Simulation summary

At the DFT-r2SCAN level, tetragonal Ba3 Lu2 O12 W2 (#115) shows a V/N of 14.8 Å3/atom.
According to DFT-r2SCAN, orthorhombic Ce1 Rh1 Zn1 (#62) has a V/N of 19.4 Å3/atom.
According to DFT-r2SCAN, orthorhombic Ba1 Fe2 Se4 (#66) has a V/N of 28.2 Å3/atom.
At the r2SCAN+rVV10 level, monoclinic strontium metavanadate (#12) shows a V/N of 14.6 Å3/atom. Measurements on SrV2O6 (Pnma) find a volume of 12.49 Å³/atom (diffraction).
According to r2SCAN+rVV10, orthorhombic Mg1 O6 Pt3 (#65) has a V/N of 11.1 Å3/atom.
At the DFT-r2SCAN level, BaLaTiMoO6 (C2/m) shows a V/N of 12.9 Å3/atom.
According to r2SCAN+rVV10, triclinic C1 Cl5 F3 Ti1 (#2) has a V/N of 21.3 Å3/atom.
At the r2SCAN+rVV10 level, tetragonal Br1 I1 Ra1 (#129) shows a V/N of 40.3 Å3/atom.
According to DFT-r2SCAN, monoclinic La1 S4 Zr2 (#10) has a V/N of 22.9 Å3/atom.
At the DFT-r2SCAN level, orthorhombic C1 Co1 Ta1 (#62) shows a V/N of 10.2 Å3/atom.
According to DFT-r2SCAN, LuPS (Pnma) has a V/N of 18.4 Å3/atom.
According to r2SCAN+D4, monoclinic Nb1 Se1 Te1 (#12) has a V/N of 24.7 Å3/atom.